DFT results

Formula  Symmetry  Case  Functional  Remark  Result  lab value
trigonal Ca2 O3 Sr1  P-3m1  substitutional Se on the O site (next to 3 Ca and 3 Sr), on 1 of 12 sublattice sites  r2SCAN+D4  -  calculated width of the largest electronic gap close to EF 3.377 eV; calculated energy gap between occupied and unoccupied states 3.377 eV  -
rhombohedral S1 Sb2 Te2  R-3m  -  r2SCAN+D3(BJ)  -  calculated width of the largest electronic gap close to EF 0.277 eV; calculated energy gap between occupied and unoccupied states 0.277 eV  -
Mg2Pb3S5  C2/m  Bi substituting for Mg, 1 in 6  BEEF-vdW  -  calculated width of the largest electronic gap close to EF 0.317 eV; calculated energy gap between occupied and unoccupied states 0.000 eV  -
Fe2TiO5  C2/c  V substituting for Ti, 1 in 4  DFT-HSE06  -  calculated width of the largest electronic gap close to EF 2.694 eV; calculated energy gap between occupied and unoccupied states 2.694 eV; total spin moment per cell 1 Bohr magnetons; maximum spin magnetic moment on a single atom 4.041 Bohr magnetons  undoped Fe2TiO5 (Cmcm): band gap 2.2 eV
orthorhombic LaInO3  Pnma  Se substituting for O (4-fold site), 1 in 24  r2SCAN+D3(BJ)-ATM  -  calculated width of the largest electronic gap close to EF 3.029 eV; calculated energy gap between occupied and unoccupied states 3.029 eV  -
trigonal Cs2 La1 Lu1 S4  P-3m1  substitutional Sr on the La site, on 1 of 4 sublattice sites  DD-r2SCANH  doubtful: the k-mesh, or the interpolation on it, may be too coarse  calculated width of the largest electronic gap close to EF 3.370 eV  -
α-rubidium azide  -  substitutional Cs on the Rb site, on 1 of 8 sublattice sites  mBJ  -  calculated width of the largest electronic gap close to EF 5.717 eV; calculated energy gap between occupied and unoccupied states 5.717 eV  -
orthorhombic potassium cyanide  Pmmn  substitutional S on the N site, on 1 of 8 sublattice sites  DFT-HSE06  -  calculated width of the largest electronic gap close to EF 3.133 eV; calculated energy gap between occupied and unoccupied states 1.650 eV; total spin moment per cell 1 Bohr magnetons; maximum spin magnetic moment on a single atom 0.358 Bohr magnetons  -
orthorhombic Al6 As3 Ga1 P4  Imm2  -  DFT (LDA)  -  calculated width of the largest electronic gap close to EF 1.119 eV; calculated energy gap between occupied and unoccupied states 1.119 eV  -
hexagonal ZrSe2 (zirconium diselenide)  P63/mmc  -  HSE06+D3(BJ)  -  calculated width of the largest electronic gap close to EF 0.210 eV; calculated energy gap between occupied and unoccupied states 0.210 eV  ZrSe2 (P-3m1): band gap 1.12 eV (single crystal, optical absorption)
tetragonal B4 Ga1 P4 Sb1  I-4  -  MS1  -  calculated width of the largest electronic gap close to EF 1.518 eV; calculated energy gap between occupied and unoccupied states 1.518 eV  -
NaScP2S6  Fdd2  I substituting for S (site 2 of 3), 1 in 24  DFT-HSE06  -  calculated width of the largest electronic gap close to EF 1.285 eV; calculated energy gap between occupied and unoccupied states 1.251 eV; total spin moment per cell 1 Bohr magnetons; maximum spin magnetic moment on a single atom 0.224 Bohr magnetons  -
ZrSi2C3  Pmm2  -  SCAN  -  calculated width of the largest electronic gap close to EF 0.301 eV; calculated energy gap between occupied and unoccupied states 0.301 eV  -
monoclinic Mg1 S5 Se1 Zn5  Cm  neutral vacant S site (site 4 of 5), supercell size: 36 atoms  DFT-HSE06  -  calculated width of the largest electronic gap close to EF 2.859 eV; calculated energy gap between occupied and unoccupied states 2.859 eV  -
wurtzite-stannite Cu2CdGeS4  Pmn21  Ag substituting for Cd, 1 in 4  DFT-HSE06  -  calculated width of the largest electronic gap close to EF 1.761 eV; calculated energy gap between occupied and unoccupied states 0.000 eV  undoped Cu2CdGeS4 (orthorhombic wurtzite-like, Pmn21): band gap 2.05 eV (quoted from earlier experiment)
rhombohedral MgCN2 (magnesium cyanamide)  R-3m  substitutional Bi on the Mg site, on 1 of 8 sublattice sites  r2SCAN+rVV10  -  calculated width of the largest electronic gap close to EF 2.804 eV; calculated energy gap between occupied and unoccupied states 0.000 eV  -
monoclinic O3 Sr1 V1  P21/m  -  HSEsol  doubtful  calculated width of the largest electronic gap close to EF 2.390 eV  -
tetragonal Ca1 Mg6 O8 V1  P4/mmm  neutral vacant Mg site (site 1 of 3), supercell size: 32 atoms  SCAN0  doubtful  calculated width of the largest electronic gap close to EF 3.694 eV; calculated energy gap between occupied and unoccupied states 3.694 eV  -
orthorhombic perovskite calcium titanate  -  -  PBEsol+U  -  calculated width of the largest electronic gap close to EF 2.804 eV; calculated energy gap between occupied and unoccupied states 2.804 eV  band gap 3.4 eV (ceramic, approximate)
tetragonal Cd1 Li1 P1 Se4  I-4  substitutional Pb on the Li site, on 1 of 5 sublattice sites  HLE17  -  calculated width of the largest electronic gap close to EF 1.788 eV; calculated energy gap between occupied and unoccupied states 0.000 eV  -
trigonal Pt1 Se8 Sn1 Zr2  P3m1  -  HSE06+D3(BJ)  -  calculated width of the largest electronic gap close to EF 0.538 eV; calculated energy gap between occupied and unoccupied states 0.538 eV  -
2H-zinc sulfide  -  substitutional Te on the S site, doped with 5.56% tellurium  DFT-HSE06  -  calculated width of the largest electronic gap close to EF 3.046 eV; calculated energy gap between occupied and unoccupied states 3.046 eV  undoped ZnS (2H, P63mc): band gap 3.91 eV (2 K, gap at Gamma)
1T-SnSe2  P-3m1  -  vdW-DF3-opt2  -  calculated width of the largest electronic gap close to EF 0.551 eV; calculated energy gap between occupied and unoccupied states 0.551 eV  optical gap 1.21 eV (300 K, piezoreflectance)
Rb2PdSe2  Immm  Ba substituting for Rb, 1 in 16  v2-sregTM  -  calculated width of the largest electronic gap close to EF 0.965 eV; calculated energy gap between occupied and unoccupied states 0.000 eV  -
monoclinic Hf1 Mg1 O7 Ti2  C2  neutral antisite Hf on the Ti sublattice, supercell size: 33 atoms  GW (G₀W₀@PBEsol)  -  calculated width of the largest electronic gap close to EF 6.146 eV; calculated energy gap between occupied and unoccupied states 6.146 eV  -
triclinic S1 Se9 Sn3 Ta2  P1  neutral vacant Se site (site 5 of 9), supercell size: 30 atoms  HSE06+D3(BJ)  -  calculated width of the largest electronic gap close to EF 0.617 eV; calculated energy gap between occupied and unoccupied states 0.000 eV  -
cubic Al1 Cu1 Ir1 Nb1  F-43m  substitutional Ge on the Al site, on 1 of 8 sublattice sites  DFT-HSE06  -  calculated width of the largest electronic gap close to EF 0.496 eV; calculated energy gap between occupied and unoccupied states 0.000 eV  -
tetragonal Gd1 K1 Na1 O5 Ta1  P4/nmm  substitutional Se on the O site (6-fold site), on 1 of 20 sublattice sites  DFT-r2SCAN  -  calculated width of the largest electronic gap close to EF 3.665 eV; calculated energy gap between occupied and unoccupied states 3.665 eV  -
orthorhombic Cd1 Pb2 S1 Se2  Imm2  neutral Cd self-interstitial, supercell size: 30 atoms  AK13  -  calculated width of the largest electronic gap close to EF 0.398 eV; calculated energy gap between occupied and unoccupied states 0.355 eV  -
monoclinic Ca1 Rb2 S4 Zn2  C2/m  neutral Rb self-interstitial, supercell size: 36 atoms  r2SCAN+D3(BJ)  -  calculated width of the largest electronic gap close to EF 3.039 eV; calculated energy gap between occupied and unoccupied states 0.000 eV  -
In5GaP4As2  P3m1  neutral As-on-In antisite (site 5 of 5), 36-atom cell  TASK  -  calculated width of the largest electronic gap close to EF 0.407 eV; calculated energy gap between occupied and unoccupied states 0.407 eV  -
monoclinic Cd3 Mg1 O8 Sn2  Pm  -  DFT-PBEsol  -  calculated width of the largest electronic gap close to EF 0.960 eV; calculated energy gap between occupied and unoccupied states 0.960 eV  -